{"formula": "wurtzite MgO", "sg": "P6_3mc", "case": "pressure: 1.5 GPa", "xc": "HSE06@PBE", "theoretical minimum direct band gap [eV]": 5.068, "experimental value": "MgO (rock-salt, Fm-3m) at ambient pressure: band gap = 8.0 eV (approximate value)"}
{"formula": "cubic Ba2ZrSnO6", "sg": "Fm-3m", "case": "pressure: 8 GPa", "xc": "HSE06@PBE", "theoretical minimum direct band gap [eV]": 6.563, "experimental value": "BaZr0.5Sn0.5O3 (alloy, Pm-3m) at ambient pressure: band gap = 4.2 eV (UV-vis diffuse reflectance at room temperature)"}
{"formula": "scheelite-type NaTcO4", "xc": "MS2", "theoretical minimum direct band gap [eV]": 3.133}
{"formula": "HfZrS4", "sg": "P-3m1", "case": "-0.8% uniaxial strain along [1-100]", "xc": "GW (G0W0 from PBE)", "theoretical minimum direct band gap [eV]": 2.372}
{"formula": "K2La2SiC3O12", "sg": "Pm", "case": "+1.5% biaxial strain in the (001) plane", "xc": "PBEsol", "theoretical minimum direct band gap [eV]": 3.338}
{"formula": "tetragonal Sc2AsPO8", "sg": "I-4m2", "case": "uniaxially strained by +3% along [100]", "xc": "r2SCAN", "theoretical minimum direct band gap [eV]": 4.416}
{"formula": "tetragonal Cs2PbSnI6", "sg": "P4/m", "xc": "GW (G0W0 from PBE)", "theoretical minimum direct band gap [eV]": 1.305, "experimental value": "Cs2PbSnI6 (alloy, Pnma): band gap = 1.35 eV (film, optical absorption onset)"}
{"formula": "BiSbS3", "case": "two-dimensional (2D) nanosheet, uniaxial strain ε_yy = +1.5%, y in-plane and ⊥ shortest lattice vector", "xc": "LDA", "theoretical minimum direct band gap [eV]": 1.136}